Simulation summary

Calculations on AgScSi2O6 (C2/c) with HSE06 yield a V/N of 11.8 A^3/atom.

With r2SCAN, we obtain for Cs5Cd4As2Te2Br3 (P4/mmm) a shear modulus of elasticity of 10 GPa and a Young modulus of 26 GPa.

With HSE06, we obtain for K₂Zn₃Sb₃ (P6₃/mcm, #193) a calculated band gap of 0.00 eV.

With r²SCAN+rVV10, we obtain for LaSCl (R-3m, #166) an E_f of -2.60 eV/atom.

Calculations on IrSb₂ (Pa-3, #205) with r²SCAN+rVV10 yield a shear modulus of elasticity of 28 GPa and a Young modulus of 79 GPa.

With r2SCAN, we obtain for HoSe₂ (P4/nmm, #129) a mass per unit volume of 7.95 g cm⁻³, an energy relative to competing phases of 50 meV per atom and a density of states at the Fermi energy of 0.13 per eV per atom.

Calculations on KSr₂YPtZn₃ (P-3m1, #164) with r²SCAN+rVV10 yield a V/N of 32.5 A^3/atom.

Calculations on LiMgSn2Ta3WO16 (P1) with r2SCAN yield a calculated band gap of 3.31 eV.

Calculations on Tl₂Ru₂O₇ pyrochlore with r2SCAN (remark: the magnetic order is undecided) yield a site magnetic moment (max.) of 1.11 μ_B and a magnetisation μ0M of 0.00 T.

Calculations on the (10-10) facet of t-Se with r²SCAN+rVV10 yield a surface energy per unit area of 0.19 J m⁻². When Se (P3121) is measured, the mean surface energy is 0.291 J/m² (sessile drop).

With HSE06, we obtain for Pt₂InS₃ (P-3m1, #164) an E_f of -0.52 eV/atom.

Calculations on RbInTe₂ (C2/c, #15) with r²SCAN+rVV10 yield a magnetic moment per atom of 0.00 μ_B/atom.

Calculations on ZrTaC₂ (I4₁/amd, #141) with r2SCAN yield a shear modulus of elasticity of 207 GPa and a Young modulus of 500 GPa.

With r2SCAN, we obtain for the (105) facet of CaNi₂As₂ (I4/mmm, #139) (treated as non-magnetic) a surface energy per unit area of 0.75 J m⁻².

Calculations on AgHgTeI (Pmma, #51) with HSE06+D3 yield a magnetic moment per atom of 0.00 μ_B/atom.

With r2SCAN, we obtain for the (510) facet of Zr₃P (P4₂/n, #86) a surface energy per unit area of 1.91 J m⁻².

With r²SCAN+rVV10, we obtain for Ba₂Sr₂O(O₂)₃ (P4/mmm, #123) a mass per unit volume of 5.32 g cm⁻³, an energy relative to competing phases of 52 meV per atom and an E_coh per atom of 4.84 eV/atom.

Calculations on the (130) facet of Ti₂CuAuSi₂ (Pmc2₁, #26) with r2SCAN yield a workfunction of 4.42 eV.

With HSE06, we obtain for MgSiN₂ (R-3m, #166) a calculated Eg (direct) of 6.73 eV. Experimentally, MgSiN2 (Pna21) has a smallest direct gap of 6.35 eV (film, optical transmittance).

With HSE06, we obtain for KLiCuPO₄ (P1, #1) a magnetic moment per atom of 0.00 μ_B/atom.

Calculations on CaTi₂Ta₄N₁₀ (Cm, #8) (compare: mixture) with LDA yield a V0 (LDA) of 11.66 A^3/atom and an energy of formation ΔEf (DFT-LDA) of -1.505 eV/atom.

Calculations on Hf3NiPt2 (Cmcm) with r2SCAN yield a V/N of 17.8 A^3/atom.

With r2SCAN, we obtain for Mn₃FeOs₄ (Im-3m, #229) a magnetic moment per atom of 1.61 μ_B/atom.

With r2SCAN, we obtain for V_Zr[0] in LiScHf₄Zr₁₅O₃₉ (P1, #1) a change in total cell magnetization due to one vacancy of 0.00 μ_B.

With r2SCAN, we obtain for Ca7Ti6Al5 (P-4m2) a mass per unit volume of 2.39 g cm⁻³, an energy relative to competing phases of 55 meV per atom, an E_coh per atom of 3.57 eV/atom and a density of states at the Fermi energy of 0.69 per eV per atom.

With r²SCAN+rVV10, we obtain for ordered Hg₀.₅Cd₀.₅Te (I-42m, #121) a magnetic moment per atom of 0.00 μ_B/atom.

With r2SCAN, we obtain for Ta7Nb12N20 (P-6m2) a magnetic moment per atom of 0.00 μ_B/atom.

Calculations on the (310) surface of Mo3PtN (Pm-3m) with r2SCAN yield a surface energy per unit area of 2.46 J m⁻².

Calculations on LiLaNi (P-62m, #189) with r2SCAN yield a magnetic moment per atom of 0.00 μ_B/atom.

With r2SCAN, we obtain for Hf₉V₁₁Si₁₀ (P4, #75) a shear modulus of elasticity of 69 GPa and a Young modulus of 182 GPa.

With r²SCAN, against HSE06's band edges, we obtain for Li_Zn in CuMg₄Zn₁₂Be₂AlTe₂₀ (I-4, #82) a depth of the deepest CTL from the closest band edge of 0.46 eV, an acceptor ionization energy of 0.46 eV, a classical energy barrier to non-radiative capture at the defect of 4.26 eV and an acceptor-related emission peak energy of 1.65 eV.

With r2SCAN, we obtain for InVO₄ (I4₁/amd, #141) an E_f of -2.22 eV/atom.